Computed values

In the lab, YbCu3Fe4O12 (Im-3) shows a volume of 9.75 Å³/atom (300 K, diffraction). With r2SCAN+U, we obtain for YbCu3Fe4O12 [No. 204] a volume of 10.0 Å³/atom.